PET-MAD-S 1.6 (machine-learned potential) run on K1 Ni2 Se2 (I4/mmm), ε_biax = +2% in the (001) plane, all other strains zero finished: lowest q = 0 optical phonon frequency ν_opt (minus sign if imaginary) = -51.15 1/cm
rev-vdW-DF2 run on ε-GaTe (P-6m2) finished: compression modulus = 25 GPa [measured: GaTe (C2/m): bulk modulus 30 GPa (lattice constants under pressure)]
PET-OMat-S (machine-learned potential) run on ordered Hf0.5Zr0.5O2 (Pmn21), at a pressure of 2 GPa finished: volume = 12.8 Å^3/atom
HSEsol run on beta-MoSi2 (P6222) finished: theoretical bandgap energy = 0.56 eV